Simulation summary

PET-OMat-S (machine-learned potential) run on VRh2Ir [Ama2] finished: lowest zone-centre optic mode frequency (negative when imaginary) = 77.83 cm-1
SevenNet-l3i5 (machine-learned potential) run on PtAlO4 [Cmmm] finished: B0 = 198 GPa
MACE-MPA-0 (machine-learned potential) run on RuB2 [Pmmn] finished: volume = 8.9 Å^3/atom [experiment: volume = 8.97 Å³/atom (diffraction)]
PBEsol+SOC run on K2CuIrH6 [P-3m1], +1% biaxial strain in the (0001) plane finished: volume = 13.9 Å^3/atom
DFT-PBEsol run on InBPSb [R3m], -1.5% uniaxial strain along [0001] finished: calculated band gap = 0.47 eV
PET-OMAD-S (machine-learned potential) run on Al2CO (aluminum monoxycarbide) [P-4m2] finished: lowest zone-centre optic mode frequency (negative when imaginary) = 308.3 cm-1
r2SCAN+D3(BJ)+SOC run on HfPt2 [I4/mmm] finished: density of states within about 0.2 eV of the Fermi energy = 0.595 states/eV per atom, average electron speed at the Fermi level = 3.703 10⁵ m/s
DFT-HSE06 run on V8Au [I4/mmm], +1% biaxial strain in the (001) plane finished: volume = 13.6 Å^3/atom
DFT-HSE06 run on Al6SbAs5 [Cm] finished: E_f = -0.29 eV per atom
GFN1-xTB (tight binding) run on TiGe3C4 [P3m1] finished: ΘD (elastic) = 562.5 K
AM05 run on AgBr [P42/mnm] (remark: doubtful) finished: average high-frequency dielectric constant = 4.479, directionally averaged long-wavelength refractive index = 2.116 [experiment: AgBr (Fm-3m): electronic permittivity = 4.68 (low temperature), refractive index = 2.253 (at 589.3 nm)]
DFT-PBEsol run on Mg6BeSe3Te4 [R3m] (remark: without LO-TO splitting) finished: highest phonon wavenumber at q = 0 (without LO–TO splitting) = 506 cm-1